DFT results

r²SCAN predicts that Ba4Mo13O14N7 (space group Pmna) has a G of 130 GPa and a Young's modulus E of 326 GPa.
r²SCAN predicts that tetragonal Li4Pt2PbSi (space group No. 115) has a G of 33 GPa and a Young's modulus E of 88 GPa.
r²SCAN gives orthorhombic YbLuGa4 (space group No. 59) a G of 45 GPa and a Young's modulus E of 111 GPa.
r2SCAN+rVV10 predicts that trigonal In2SbPo2 (space group No. 164) has a G of 12 GPa and a Young's modulus E of 30.8 GPa.
r2SCAN+U gives triclinic CrNbF6 (space group No. 2) a G of 15.1 GPa and a Young's modulus E of 34.1 GPa.
r2SCAN+rVV10 predicts that tetragonal Pt2CuZn (space group No. 139) has a G of 67 GPa and a Young's modulus E of 182 GPa.
r²SCAN predicts that tetragonal EuRuSi (space group No. 129) has a G of 39 GPa and a Young's modulus E of 98 GPa.
r2SCAN+rVV10 gives CaBe2(BO3)2 (space group P-1) a G of 62.9 GPa and a Young's modulus E of 162 GPa.
GGA-PBE predicts that stishovite (SiO2) (space group P42/mnm) has a G of 200 GPa and a Young's modulus E of 480 GPa. In experiments on it, the shear modulus is 220 GPa (stishovite (rutile structure), 298 K, isotropic average) and the Young's modulus is 531 GPa (ultrasonic sound velocities).
r2SCAN+rVV10 predicts that orthorhombic TlCu2Br3 (space group No. 63) has a G of 9 GPa and a Young's modulus E of 24 GPa.
GGA-PBE gives tetragonal TiRh (space group No. 123) a G of 50 GPa and a Young's modulus E of 138 GPa.
r²SCAN gives tetragonal La2Co2Ni2P3 (space group No. 119) a G of 68 GPa and a Young's modulus E of 174 GPa.
r²SCAN predicts that monoclinic Sr2CaWO6 (space group No. 14) has a G of 65.1 GPa and a Young's modulus E of 167 GPa.
r²SCAN predicts that C14 FeBe2 (space group No. 194) (spin-unpolarized) has a G of 167 GPa and a Young's modulus E of 390 GPa.
r²SCAN gives tetragonal Ti2CN (space group No. 123) (spin-unpolarized) a G of 214 GPa and a Young's modulus E of 513 GPa. When Ti2CN (alloy, Fm-3m) is measured, the Young's modulus is 430 GPa (sound velocity).
r²SCAN predicts that tetragonal Mn2Ni2N (space group No. 123) has a G of 74 GPa and a Young's modulus E of 194 GPa.
GGA-PBE gives HfPtSi (space group Pnma) a G of 100.5 GPa and a Young's modulus E of 257 GPa.
r2SCAN+rVV10 gives RhPtAg2Zn4 (space group P4/mmm) a G of 54.2 GPa and a Young's modulus E of 144 GPa.
r²SCAN gives orthorhombic GdIrBi (space group No. 62) a G of 34 GPa and a Young's modulus E of 92 GPa.
r2SCAN+rVV10 predicts that rhombohedral KNi2AlO6 (space group No. 148) has a G of 43 GPa and a Young's modulus E of 109 GPa.
r²SCAN gives MnFeCoSi (space group F-43m) a G of 133 GPa and a Young's modulus E of 335 GPa.
r²SCAN predicts that orthorhombic Hf3Ga2 (space group No. 65) has a G of 70 GPa and a Young's modulus E of 177 GPa.
r²SCAN predicts that cubic KBaRe2O6 (space group No. 225) has a G of 106 GPa and a Young's modulus E of 271 GPa.
r2SCAN+rVV10 gives orthorhombic LiBeN (space group No. 31) a G of 86 GPa and a Young's modulus E of 206 GPa.